Simulation summary

hybrid DFT (HSE06) gives YCeBr6 (C2/m, monoclinic) a computed minimum direct band gap of 4.31 eV.
hybrid DFT (HSE06) gives C22H42 (P-1, triclinic) a computed minimum direct band gap of 5.87 eV and a bandgap calculated with spin–orbit coupling (SOC) of 5.75 eV.
hybrid DFT (HSE06) predicts that CsRbSe (Pnma) has a computed minimum direct band gap of 2.95 eV and a bandgap calculated with spin–orbit coupling (SOC) of 2.90 eV.
hybrid DFT (HSE06) gives sodium aluminum molybdate (NaAlMo2O8) (P-3m1, trigonal) a computed minimum direct band gap of 5.42 eV and a bandgap calculated with spin–orbit coupling (SOC) of 5.34 eV. Measurements on NaAlMo2O8 (monoclinic, C2/c) find an optical gap of 4.5 eV (ceramic, diffuse reflectance).
r2SCAN+U gives CuAg6F12 (P-1, triclinic) a computed minimum direct band gap of 0.10 eV.
r2SCAN+rVV10 predicts that C9H24Ga2N2 (P2/c, monoclinic) has a computed minimum direct band gap of 5.21 eV.
GW (G0W0@r2SCAN) gives paraelectric LN a computed minimum direct band gap of 4.17 eV, a quasiparticle residue at the top of the valence band of 0.73, a quasiparticle weight at the conduction band minimum of 0.78, a bandgap calculated with spin–orbit coupling (SOC) of 4.03 eV and a computed smallest direct gap including spin–orbit coupling (SOC) of 4.14 eV. In the lab, LiNbO3 (R3c) shows a smallest direct gap of 4.3 eV (single crystal, 298 K, direct transition). In the lab, LiNbO3 (trigonal, R3c) shows a band gap of 4.2 eV (single crystal).
GW (G0W0@r2SCAN) predicts that germanium(II) oxide (GeO) (Pbcm, orthorhombic) has a computed minimum direct band gap of 4.09 eV, a quasiparticle residue at the top of the valence band of 0.77, a quasiparticle weight at the conduction band minimum of 0.81, a bandgap calculated with spin–orbit coupling (SOC) of 3.58 eV and a computed smallest direct gap including spin–orbit coupling (SOC) of 4.08 eV.
r2SCAN+rVV10 predicts that SnAlInF6 (Cm, monoclinic) has a computed minimum direct band gap of 3.76 eV and a bandgap calculated with spin–orbit coupling (SOC) of 3.71 eV.
r2SCAN+rVV10 predicts that Na2Zn3(SeO3)4·2H2O (C2/c) has a computed minimum direct band gap of 4.57 eV.
hybrid DFT (HSE06) predicts that FeMgF4 (Cmmm, orthorhombic) has a computed minimum direct band gap of 4.06 eV.
r2SCAN+rVV10 gives RbKS (Pnma) a computed minimum direct band gap of 2.90 eV.
hybrid DFT (HSE06) predicts that K3Pa2NpN6 (C2/m) has a computed minimum direct band gap of 2.79 eV.
hybrid DFT (HSE06) predicts that alpha-copper(I) tetrachloroaluminate has a computed minimum direct band gap of 4.63 eV and a bandgap calculated with spin–orbit coupling (SOC) of 4.45 eV. Measurements on it find an optical gap of 4.39 eV (powder, diffuse reflectance) and an optical gap of 4.3 eV (powder, diffuse reflectance edge).
hybrid DFT (HSE06) predicts that Cu2GaBS4 (I-4) has a computed minimum direct band gap of 3.08 eV and a bandgap calculated with spin–orbit coupling (SOC) of 3.07 eV.
hybrid DFT (HSE06) predicts that Ga2CuAgO4 (P-6m2, hexagonal) has a computed minimum direct band gap of 3.03 eV and a bandgap calculated with spin–orbit coupling (SOC) of 1.64 eV.